[BEEF-vdW] rhombohedral BFO (space group R3c, rhombohedral): formation energy per atom = -1.3 eV atom⁻¹
[revPBE] PbF2 (space group Fm-3m) (remark: without LO-TO splitting): highest phonon wavenumber at q = 0 (without LO–TO splitting) = 227 1/cm [experiment: highest zone-centre phonon 257 cm⁻¹ (300 K, Raman scattering)]
[G0W0 and the Wannier-Mott model, for the lowest exciton, which may be dark or indirect] La2ZrS5 (space group Pnma), on the r2SCAN structure (remark: with the binding by the Wannier–Mott model): calculated optical bandgap = 2.20 eV
[vdW-DF2] bcc tantalum metal: elastic tensor component C33 = 238 GPa, elastic tensor component C44 = 65.6 GPa, elastic tensor component C66 = 65.6 GPa [experiment: C44 81.8 GPa (bcc, single crystal, 300 K, adiabatic)]
[optB86b-vdW] tetraindium triselenide (space group Pnnm, orthorhombic): formation energy per atom = -0.4 eV atom⁻¹
[MS2] AgBiP2Se6 (space group R-3, rhombohedral): cell volume per atom = 27 Å³ per atom [experiment: volume 25.30 Å³/atom (293 K, diffraction)]
[AM05] potassium thioantimonate (space group Cmc21, orthorhombic) (remark: without LO-TO splitting): highest phonon wavenumber at q = 0 (without LO–TO splitting) = 372 1/cm [experiment: highest zone-centre phonon 390 cm⁻¹ (powder, Raman)]
[PBEsol] A15 Nb3Pb (space group Pm-3n): a-axis length = 5.307 Å [experiment: a = 5.27 Å (Cr3Si type)]
[LAK] TiCl4 (space group P21/c): a-axis length = 9.574 Å, b = 6.398 Å, lattice constant c = 9.587 Å, unit cell parameter beta = 102.01 degrees
[PBEsol] Pd3Pb (space group Pm-3m): a-axis length = 4.038 Å [experiment: a = 4.024 Å (cubic (fcc))]
[r2SCAN] lead chlorapatite (Pb5(PO4)3Cl), on the r2SCAN+rVV10 structure: electronic dielectric constant = 4.15
[G0W0@HSE06] rutile magnesium fluoride (space group P42/mnm, tetragonal), on the r2SCAN structure: calculated band-gap energy = 13.1 eV [experiment: band gap 12.4 eV (reflectance)]
[PBE] rock-salt niobium monocarbide (remark: without LO-TO splitting): highest phonon wavenumber at q = 0 (without LO–TO splitting) = 517 1/cm [experiment: zone-centre TO phonon 17 THz (zone-centre optical mode, TO and LO not distinguished)]
[vdW-DF2] LuMnO3 (space group P63cm): elastic tensor component C33 = 306 GPa, elastic tensor component C44 = 91.1 GPa, elastic tensor component C66 = 55.4 GPa
[r2SCAN+D4] Cs (space group Im-3m): net magnetization = 0.0 μ_B/atom
[r2SCAN] NbRh3 (space group Pm-3m, cubic): E_coh = 6.26 eV atom⁻¹
[G0W0@r2SCAN] rock-salt potassium iodide, on the r2SCAN+rVV10 structure: calculated direct band gap = 6.58 eV [experiment: band gap 6.2 eV (B1 (NaCl-type))]
[optB86b-vdW] O'3-NaNiO2 (space group C2/m): spin moment of nickel = 0.70 μB [experiment: ordered moment 1 μB (monoclinic Jahn-Teller distorted layered structure, powder, for Ni, neutron diffraction)]
[BEEF-vdW] BiCsGeS4 (space group P21/c, monoclinic): a-axis length = 6.776 Å, b = 7.149 Å, lattice constant c = 19.544 Å, unit cell parameter beta = 111.10 degrees
[HSEsol] monoclinic zinc tungstate: calculated direct band gap = 4.51 eV
[r2SCAN] diamond (carbon): highest zone-center phonon frequency with LO-TO splitting = 1325 1/cm [experiment: zone-centre LO phonon 1332 cm⁻¹ (diamond)]
[revPBE] hemimorphite (Zn4Si2O7(OH)2·H2O): a-axis length = 8.635 Å, b = 10.908 Å, lattice constant c = 5.236 Å [experiment: a = 8.367, b = 10.73, c = 5.115 Å (diffraction, on the paper's own axes)]
[revTPSS] BPt2 (space group P63/mmc, hexagonal): net magnetization = 0.0 μ_B/atom
[MS2] lithia (space group Fm-3m, cubic): a-axis length = 4.554 Å [experiment: a = 4.628 Å (antifluorite)]
[optB88-vdW] indium(III) antimonide-I (remark: without LO-TO splitting): highest phonon wavenumber at q = 0 (without LO–TO splitting) = 166 1/cm [experiment: highest zone-centre phonon 179.6 cm⁻¹ (zincblende, 300 K, polarized micro-Raman)]
[PBEsol] alpha-manganese molybdate (space group C2/m, monoclinic): spin moment of manganese = 3.83 μB
[r2SCANh] CsCl-type CdTm (space group Pm-3m, cubic): elastic tensor component C33 = 92.1 GPa, elastic tensor component C44 = 55.0 GPa, elastic tensor component C66 = 55.0 GPa
[HSE06+D3] lithiophilite (LMP) (remark: D3 may have made this false; of the electrons alone, at long wavelengths): refractive index = 1.68, birefringence = 0.0170 [experiment: refractive index 1.673 (lithiophilite, olivine type, at 589 nm, middle principal value, natural mineral), size of the birefringence 0.014 (lithiophilite, at 589 nm, approximate maximum birefringence)]
[revPBE] hcp yttrium: elastic tensor component C33 = 77.7 GPa, elastic tensor component C44 = 24.5 GPa, elastic tensor component C66 = 25.2 GPa [experiment: C33 76.9 GPa (hexagonal, single crystal, 298 K, adiabatic), C44 24.3 GPa (hcp, 300 K), C66 24.7 GPa]
[r2SCAN] α-NbO2 (space group I41/a): cell volume per atom = 12 Å³ per atom [experiment: volume 11.72 Å³/atom (diffraction)]
[revTPSS] zinc-blende CuCl (space group F-43m): isotropic modulus of rigidity = 6.45 GPa, polycrystalline Young's modulus E = 18.6 GPa, isotropic transverse contraction ratio = 0.442, elastic tensor component C11 = 59.4 GPa, elastic tensor component C12 = 51.2 GPa, elastic tensor component C13 = 51.2 GPa [experiment: shear modulus 8.9 GPa, Young's modulus 24.8 GPa, Poisson's ratio 0.396 (zincblende, Hill average from single-crystal stiffnesses, ultrasonic pulse), C11 45.4 GPa (cubic, single crystal, 298 K), C12 36.3 GPa (sphalerite)]
[MS2] IrGe (space group Pnma): cell volume per atom = 15 Å³ per atom [experiment: volume 15.37 Å³/atom (diffraction)]